VC<sub>2</sub> in P6/mmm, no. 191, in the VB<sub>2</sub> lattice | AM05 | calculated energy band gap: 0.00 eV
Ac<sub>2</sub>NOBr in P3m1, no. 156 | HSE12 | calculated energy band gap: 2.91 eV
NiMn<sub>2</sub>Cr in Fm-3m, no. 225, (001) plane strained biaxially by +3.6% | PBEsol+SOC (remark: doubtful) | calculated energy band gap: 0.00 eV
Ga<sub>2</sub>InAs<sub>3</sub> in Imm2, no. 44 | HSE06 | calculated energy band gap: 0.72 eV
ZrLi<sub>2</sub>Na<sub>2</sub>O<sub>4</sub> in C2/m, no. 12 | WC | calculated energy band gap: 3.60 eV
La2Br4ICl in Amm2 | MS1 | calculated energy band gap: 3.05 eV
PtZn<sub>2</sub>O<sub>4</sub> in Cmmm, no. 65 | HSE06 | calculated energy band gap: 3.06 eV
Sn<sub>2</sub>Pb<sub>2</sub>Ca<sub>3</sub>SrO<sub>12</sub> in P1, no. 1 | HSE06 | calculated energy band gap: 2.70 eV
CuAu<sub>2</sub>FrSe<sub>2</sub> in C2/m, no. 12, -1% uniaxial strain parallel to [010] | DSH | calculated energy band gap: 3.02 eV
PbHfO<sub>4</sub> in Pmmm, no. 47 | DSH | calculated energy band gap: 2.62 eV
MoZr<sub>3</sub>N<sub>4</sub> in Pmm2, no. 25 | vdW-DF-C09 | calculated energy band gap: 0.00 eV
Al<sub>5</sub>In<sub>2</sub>As<sub>5</sub>P<sub>2</sub> in R3m, no. 160 | HISS+SOC | calculated energy band gap: 1.69 eV
hexagonal magnesium boron nitride, (11-20) plane strained biaxially by +0.5% | HSE06 | calculated energy band gap: 2.60 eV
BaLi<sub>4</sub>P<sub>2</sub> in R-3m, no. 166, in the Li<sub>4</sub>BaAs<sub>2</sub> lattice | mBJ | calculated energy band gap: 1.52 eV
InPd in Pm-3m, no. 221, (111) plane strained biaxially by +2%, remaining dimensions unchanged | PBEsol | calculated energy band gap: 0.00 eV; vs experimental value: unstrained InPd (B2, Pm-3m): band gap 0 eV (a metal, no gap)
Pb4SnS5 in I4/mmm | HSEsol | calculated energy band gap: 0.22 eV; vs experimental value: Pb0.8Sn0.2S (alloy, Pnma): band gap 1.22 eV (295 K, diffuse reflectance)